Simulation summary

r2SCAN meta-GGA run on thenardite-type Ag2SO4, -3% (100) biaxial strain finished: V/N = 13.5 A^3/atom; vs measured: unstrained Ag2SO4 (Fddd): volume 13.40 Å³/atom (diffraction)
EAM (force field) run on Al9Ni in P-6m2 finished: V/N = 16.3 A^3/atom
DFT (PBE) run on SiGe3N4O2 in P1, -0.8% uniaxial deformation along [010] finished: conduction-band effective mass = 0.37 m₀
GFN1-xTB (tight binding) run on AlB5N6 in Cm, +2.4% (001) biaxial strain finished: elastic strain energy = 16.98 meV atom⁻¹, mean biaxial stress (tension positive) = 15.97 GPa
DFT-LDA run on RbF in Fm-3m, keeping the CsF lattice (remark: without LO-TO splitting) finished: highest optical phonon frequency at Γ = 90 1/cm; vs measured: unstrained RbF (NaCl structure, Fm-3m): zone-centre TO phonon 163 cm⁻¹ (80 K, inelastic neutron scattering)
DFT (PBEsol) run on NbRuSr2O6 in P4/mmm (remark: doubtful) finished: spin polarization ratio near the Fermi energy = -29.07 %
DFT (PBE) run on ZnCdSi in P-6m2, pressure: 8 GPa finished: electronic DOS in a window of about ±0.2 eV centered on the Fermi energy = 0.344 states/eV per atom
DFT (PBEsol) run on InGa2Sb3 in P3m1 finished: B0 = 49 GPa
DFT-LDA run on ZrHf5N6 in P2/m (remark: doubtful: it includes the strain energy of another functional's geometry) finished: formation energy from the elements = -2.41 eV atom⁻¹
r2SCAN meta-GGA run on CrCa2SbO5 in Ima2 finished: maximum spin magnetic moment on a single atom = 2.750 μ_B
DFT (PBEsol) run on LiGeTaO5 in C2/c, +2.4% uniaxial deformation along [010] finished: lattice parameter a = 7.555 Å, unit-cell parameter b = 8.317 Å, c-axis lattice parameter = 7.467 Å, crystal density = 5.525 g/cm^3, mean NN distance = 1.838 Å, shortest O–X distance (X in the first shell) = 1.758 Å; vs measured: LiGeTaO5 (C2/c): a = 7.589, b = 8.13, c = 7.509 Å (diffraction structure determination, on the paper's own axes)
DFT (PBE) run on GaBP2 in R3m, +0.8% (0001) biaxial strain finished: directional harmonic mean hole mass ⟨1/mh*⟩⁻¹ = 0.259 m₀, elastic strain energy = 1.435 meV atom⁻¹, mean biaxial stress (tension positive) = 1.792 GPa
DFT-LDA run on Hf3WO8 in P2/m finished: electronic DOS in a window of about ±0.4 eV centered on the Fermi energy = 0.401 states/eV per atom
HSE06@PBE run on ordered Cd0.5Zn0.5Te in P-4m2, biaxially strained by -3% in the (001) plane, cell otherwise fixed finished: computed minimum direct band gap = 1.669 eV
DFT (PBEsol) run on ordered HgS0.5Se0.5 in Cm, +0.8% (010) biaxial strain finished: elastic strain energy = 0.743 meV atom⁻¹, mean biaxial stress (tension positive) = 0.565 GPa
rigid-ion Morse (force field) run on cassiterite (SnO2), +0.8% (001) biaxial strain (remark: without LO-TO splitting) finished: highest optical phonon frequency at Γ = 839 1/cm; vs measured: unstrained SnO2 (rutile, P42/mnm): highest zone-centre phonon 782 cm⁻¹ (single crystal, B2g, Raman active)